Simulation summary

rhombohedral Ba2PCl [#166] by DFT (PBEsol) → volume 33.9 Å³/atom; vs expt.: volume = 35.15 Å³/atom (diffraction)
zirconium sulfocarbide MAX phase [#194], -3% biaxial strain in the (10-10) plane by r2SCAN meta-GGA → volume 14.9 Å³/atom; vs expt.: unstrained Zr2CS (P63/mmc): volume = 15.12 Å³/atom (diffraction)
cubic Dy4Ni4BiSb3 [#215] by DFT (PBEsol) → volume 20.8 Å³/atom
InGaZnO4 [R3m] by r2SCAN meta-GGA → volume 11.6 Å³/atom
monoclinic Pb5SnTe6 [#12] by N12 → volume 33.7 Å³/atom
rhombohedral SiGe3 [#160], -3% biaxial strain in the (0001) plane by r2SCAN meta-GGA → volume 21.0 Å³/atom
monoclinic PtPdSn [#12] by PET-OMat-S (machine-learned potential) → volume 17.6 Å³/atom
tetragonal tantalum monophosphide [#109], -0.8% uniaxial strain along [110] by revTPSS → volume 15.5 Å³/atom
Ti3MoWAl [I4/mmm] by HSE06 hybrid DFT → volume 16.0 Å³/atom
cubic Re3Sn [#223] by PET-OMAD-S (machine-learned potential) → volume 15.8 Å³/atom
RbAg2AuS2 [C2/m] by r²SCAN+rVV10 → volume 26.5 Å³/atom
monoclinic Cd4SSe3 [#6], -0.8% biaxial strain in the (001) plane by HSE06 hybrid DFT → volume 27.9 Å³/atom